DFT results

With r2SCAN shifted to the HSE06 gap, we obtain for Li₂PdTeO₆ in Pnn2 a long-wavelength refractive index of 2.26, an optical dielectric constant of 5.09, a RI at 589 nm of 2.37, a static electronic birefringence of 0.202, a 589 nm birefringence of 0.225 and a reciprocal dispersive power of 13. With r2SCAN shifted to the HSE06 gap, we obtain for Na6Mg2(CO3)4(SO4) in Fd-3 a long-wavelength refractive index of 1.53, an optical dielectric constant of 2.33, a RI at 589 nm of 1.54, a reciprocal dispersive power of 73, a photon energy at which the direct absorption coefficient reaches 1 μm⁻¹ of 7.29 eV and a calculated onset–gap separation (E_onset − E_gap) of 0.71 eV. Experimentally, Na6Mg2(CO3)4(SO4) (Fd-3) has a refractive index of 1.508 (at 589 nm).